DFT results

| compound | symmetry | system | method | remark | mean atomic volume [A^3/atom] | measured |
|---|---|---|---|---|---|---|
| calcite-type strontium carbonate | R-3c, no. 167 | - | MACE-MPA-0 (machine-learned potential) | - | 14.8 | SrCO3 (Pnma): volume = 12.95 Å³/atom (diffraction) |
| WV₃Ta₂ | R-3m, no. 166 | - | HSE12s | - | 15.3 | - |
| GaFe₃ | Immm, no. 71 | under uniaxial strain of -1% in the [010] direction | DFT (LDA) | doubtful | 10.9 | unstrained GaFe3 (Pm-3m): volume = 12.67 Å³/atom (diffraction) |
| Li2NbAsO6 | R-3 | - | SevenNet-0 (machine-learned potential) | - | 10.0 | - |
| Y₂C₃N₆ | C2/m, no. 12 | - | MS1 | - | 12.9 | - |
| AgLaSb | P-6m2, no. 187 | - | BEEF-vdW | - | 27.8 | - |
| AlCdAsS | R3m, no. 160 | - | DFT-r2SCAN | - | 23.9 | - |
| AgCuFr₂O₄ | Amm2, no. 38 | under uniaxial strain of +1% in the [100] direction | DFT-r2SCAN | - | 24.5 | - |
| AuRuOsSc₃ | I4/mmm, no. 139 | - | SCAN+rVV10 | - | 16.9 | - |
| MnP-type nickel germanide | - | - | DFT-HSE06 | - | 13.2 | volume = 13.40 Å³/atom (diffraction) |
| ZnLiSbO₄ | I-4, no. 82 | - | DFT-r2SCAN | - | 13.8 | - |
| GaSc₂N₃ | I4/mmm, no. 139 | -1% isotropic strain within the (001) plane | DFT-r2SCAN | - | 10.7 | - |
| LaCuZnAl2 | I-4m2 | - | PET-MAD-S 1.6 (machine-learned potential) | - | 19.1 | - |
| SrH₄O₂Br₂ | C2/m, no. 12 | - | DFT-HSE06 | - | 21.7 | - |
| Ba3Zn2 | P-3m1 | - | PET-OMAD-S (machine-learned potential) | - | 38.3 | - |
| Ga₄N₃As | P3m1, no. 156 | - | DFT-PBEsol | - | 13.7 | - |
| Pd₈V₃Nb | C2/m, no. 12 | - | DFT-HSE06 | - | 14.4 | - |
| NbRu₂Zr₃N₆ | P3m1, no. 156 | - | DFT-PBEsol | - | 10.7 | - |
| Ba2Zn2SiPb | P-6m2 | - | DFT-HSE06 | - | 30.3 | - |
| ZnRu₃ | I4/mmm, no. 139 | - | DFT-PBEsol | - | 13.3 | - |
| AlCo₄Nb | F-43m, no. 216 | - | DFT-HSE06 | - | 11.7 | - |
| antiperovskite Li₃SeH | - | - | mBEEF | - | 11.8 | - |
| NiPdGe | P4/nmm, no. 129 | - | rMS-RPBEl | - | 13.4 | - |
| AuCu7 | Fm-3m | - | r²SCAN+rVV10 | - | 12.2 | - |
| Zn₃Ni₂Sr | P6/mmm, no. 191 | - | PET-OMat-S (machine-learned potential) | - | 16.9 | - |
| InGeTe | R-3m | - | vdW-DF2 | - | 36.2 | - |
| Co₄IrTi | F-43m, no. 216 | - | DFT-PBEsol | - | 11.8 | - |
| WHfSi | Fmmm, no. 69 | - | DFT-HSE06 | - | 16.0 | - |
| Rh₂WMg | Cmmm, no. 65 | - | DFT-PBEsol | - | 14.6 | - |
| ThCa₂S₄ | Cmmm, no. 65 | under uniaxial strain of -4.5% in the [001] direction | DFT-PBEsol | - | 26.0 | - |
| BiK₂Cs | Fm-3m, no. 225 | - | TM | - | 41.0 | - |
| TaAsS | P21/c | - | SevenNet-0 (machine-learned potential) | doubtful: it relaxed to a cell whose proportions differ from the given one's by over 8% | 17.8 | - |